{"formula": "Ge5Si", "sg": "Imm2", "case": "-2% uniaxial strain along [100]", "xc": "PBEsol", "a [angstrom]": 3.913, "unit-cell parameter b [angstrom]": 11.98, "c-axis lattice parameter [angstrom]": 5.678, "ρ [g/cm³]": 4.883, "average nearest-neighbor distance [angstrom]": 2.415, "minimum distance from Si to its nearest neighbors [angstrom]": 2.401}
{"formula": "ZrW2", "sg": "No. 227", "case": "under uniaxial strain of +1.2% in the [111] direction", "xc": "PET-MAD-S 1.6 (machine-learned potential)", "cell volume per atom [Å^3/atom]": 18.7, "experiment": "unstrained ZrW2 (Fd-3m): volume 18.36 Å³/atom (diffraction)"}
{"formula": "InB5N6", "sg": "P-62m", "xc": "r2SCAN+D3(BJ)", "calculated bandgap [eV]": 3.65}
{"formula": "BAlAs2", "sg": "No. 156", "xc": "PBE", "bulk modulus [GPa]": 84}
{"formula": "Hf3Co2Si3", "sg": "No. 63", "case": "biaxially strained by +1% in the (001) plane", "xc": "PBE", "DOS near EF (about ±0.4 eV) [states/eV per atom]": 0.717, "E(ε) − E(0) [meV per atom]": 3.196, "mean biaxial stress (tension positive) [GPa]": 3.422}
{"formula": "spinel ZnIn2O4", "sg": "No. 227", "case": "biaxially strained by +0.5% in the (001) plane", "xc": "MACE-MPA-0 (machine-learned potential)", "cell volume per atom [Å^3/atom]": 13.3}
{"formula": "Pb2ZrTiO6", "sg": "Pmm2", "xc": "PBEsol", "a [angstrom]": 4.008, "unit-cell parameter b [angstrom]": 7.934, "c-axis lattice parameter [angstrom]": 4.273, "ρ [g/cm³]": 7.938, "average nearest-neighbor distance [angstrom]": 2.033, "minimum distance from O to its nearest neighbors [angstrom]": 1.759}
{"formula": "Si5C4Ge", "sg": "I-4m2", "xc": "MACE-MPA-0 (machine-learned potential)", "remark": "without LO-TO splitting", "maximum zone-center phonon frequency (no LO-TO splitting) [1/cm]": 806}
{"formula": "orthorhombic PtGe", "case": "biaxially strained by -0.8% in the (001) plane", "xc": "MACE-MPA-0 (machine-learned potential)", "E(ε) − E(0) [meV per atom]": 1.296, "mean biaxial stress (tension positive) [GPa]": -1.574}
{"formula": "K2YTe2F", "sg": "Cmmm", "xc": "PBEsol", "ρ [g/cm³]": 4.013, "average nearest-neighbor distance [angstrom]": 2.808, "a [angstrom]": 8.630, "unit-cell parameter b [angstrom]": 9.012, "c-axis lattice parameter [angstrom]": 4.696, "average distance from the K site to its 6 nearest neighbors [angstrom]": 3.186}
{"formula": "Ce2HfO6", "sg": "Immm", "case": "+3% uniaxial strain along [100]", "xc": "PBEsol", "maximum first-shell bond length around oxygen [angstrom]": 2.823, "mean strain normal to the load axis [%]": -0.945}
{"formula": "Li2NbOsO6", "sg": "R-3", "xc": "PBE", "magnetization M [μB per atom]": 0.22}
{"formula": "antifluorite Be2C", "case": "under uniaxial strain of -0.75% in the [111] direction", "xc": "HSE06@PBE", "calculated lowest direct band-gap energy E_dir [eV]": 5.024}
{"formula": "Mo4GaSe4S4", "sg": "No. 8", "case": "under uniaxial strain of -1.5% in the [001] direction", "xc": "PBEsol", "remark": "doubtful", "DOS near EF (about ±0.4 eV) [states/eV per atom]": 0.322, "spin polarization near the Fermi level [%]": -15.69}
{"formula": "GeSi2O6", "sg": "No. 5", "xc": "PBE0@PBE", "calculated bandgap [eV]": 7.08}
{"formula": "Ru4GeSi3", "sg": "No. 146", "case": "biaxially strained by +1% in the (0001) plane", "xc": "PET-OMAD-S (machine-learned potential)", "cell volume per atom [Å^3/atom]": 13.3}